First-principles data

GaO [Imm2, no. 44] (-1% uniaxial deformation along [010]) was studied in PBEsol, where its average volume per atom equals 15.2 Å3/atom. Cs2K2AgAuSb2 [P-1] was studied in r2SCAN (remark: doubtful), where its ε_s equals 11.2. Sr2AgAuO4 [C2/m, no. 12] was studied in HSE06 (remark: without LO-TO splitting), where its highest phonon wavenumber at q = 0 (without LO–TO splitting) equals 588 cm-1. CuV2O6 [P-1] was studied in MACE-MPA-0+D3(BJ) (machine-learned potential), where its lowest ω_opt(Γ) (< 0 if imaginary) equals 100.5 cm-1. Within HSE06, Lu2Sc3In2N7 [R3m, no. 160] is found to have a calculated band gap of 1.62 eV. PdPtH6 [R-3, no. 148] (biaxially strained by -0.8% in the (10-10) plane) was studied in HSE06 (remark: without LO-TO splitting), where its highest phonon wavenumber at q = 0 (without LO–TO splitting) equals 2111 cm-1. Within PET-MAD-S 1.6 (machine-learned potential), Ge2Sn4SiC [Amm2] is found to have a G_VRH of 26.72 GPa, a Young's modulus E in the Hill approximation of 69.54 GPa, a frequency of the highest optical mode at Γ in the computed cell of 518.8 cm-1, a ν_VRH of 0.301, a polycrystalline P-wave velocity of 4.139 km/s and a transverse wave speed c_T in a polycrystalline solid of 2.208 km/s. CoPS [P213] was studied in DD-r²SCANH, where its calculated band gap equals 1.76 eV. When CoPS (pyrite-type derivative, tetragonal) is measured, the band gap is 0.4 eV (298 K). Mg2NbPd3 [P4/mmm, no. 123] was studied in optB86b-vdW, where its lowest ω_opt(Γ) (< 0 if imaginary) equals 83.86 cm-1. Within LDA, defect chalcopyrite CdGa2Se4 is found to have a calculated band gap of 1.27 eV. In the lab, it shows a band gap of 2.43 eV (defect chalcopyrite, 298 K). Sr2HgAs2 [Cmc21, no. 36] was studied in r2SCAN, where its calculated band gap equals 0.40 eV. SrOCl [C2/m, no. 12] was studied in HSE06+D3, where its calculated band gap equals 4.86 eV. Within HSE06, PtRhCu2 [Cmmm, no. 65] is found to have a calculated band gap of 0.00 eV. antiperovskite Ca3SnO [Pm-3m, no. 221] (biaxially strained by +1.5% in the (111) plane) was studied in B1WC, where its average volume per atom equals 22.4 Å3/atom. As measured, unstrained Ca3SnO (Pm-3m) has a volume of 22.59 Å³/atom (diffraction). Al6P5As [Pmm2, no. 25] was studied in PET-OMAD-S (machine-learned potential), where its elastic Debye temperature θ_D equals 480.1 K. Within HSE06, TlBiS2 [R3m, no. 160] is found to have a calculated minimum direct band gap of 1.223 eV. Measurements on TlBiS2 (R-3m) find a band gap of 0.4 eV. ZrMoS4 [Pmmn, no. 59] (+3.6% uniaxial deformation along [100]) was studied in rVV10, where its average volume per atom equals 20.7 Å3/atom. Within HSE06+D3, CuCN [P6mm] is found to have an average volume per atom of 18.0 Å3/atom. Ti2CoAl3 [R-3m] (at 8 GPa) was studied in r2SCAN (remark: without LO-TO splitting), where its highest phonon wavenumber at q = 0 (without LO–TO splitting) equals 591 cm-1. Y2ZrZn [P4mm, no. 99] was studied in PBEsol (remark: doubtful), where its room-temperature resistivity equals 114.5 uOhm cm. CsPSSe2 [Immm, no. 71] (-0.8% uniaxial deformation along [100]) was studied in PET-OMAD-S (machine-learned potential), where its average volume per atom equals 31.6 Å3/atom. Within BLYP+SOC, CrTiSi3C5 [P3m1, no. 156] is found to have a maximum site-projected spin moment of 1.989 μB and a maximum on-site orbital magnetic moment (absolute value) of 0.018 μB. Within r²SCAN+D3(BJ), Hf2GeS4Se2 [Cm, no. 8] (under uniaxial strain of -1.5% in the [010] direction, other dimensions fixed) is found to have a strain-induced change in total energy of 2.382 meV per atom and an applied uniaxial stress (σ > 0 for tension) of -2.205 GPa. Mg3BN3 [P63/mmc, no. 194] (under an applied pressure of 8 GPa) was studied in HSE06, where its volumetric strain equals -6.221 %.